crystal, symmetry, case, observed, theory, mean atomic volume [Å³/atom]
ordered W0.5Mo0.5O3, Amm2, at 6 GPa, -, PET-OMat-S (machine-learned potential), 13.9
La2NiSiTe6, P4/mmm, -, -, WC, 28.2
LiAgCSe3, Cc, -, -, revPBE, 23.3
clinoenstatite (MgSiO3), P21/c, -, volume = 10.61 Å³/atom (diffraction), r2SCAN+rVV10, 10.3
ordered Ca0.5Sr0.5HfO3, Amm2, -, -, MACE-MPA-0 (machine-learned potential), 14.2
ZrTi2MoN4, R3m, at 1.5 GPa, -, CHGNet 0.3.0 (machine-learned potential), 10.4
Ga3ScAl2N6, P31m, -, -, DFT-LDA, 11.1
Hg3Se2Te, P-3m1, -, -, r²SCAN, 25.3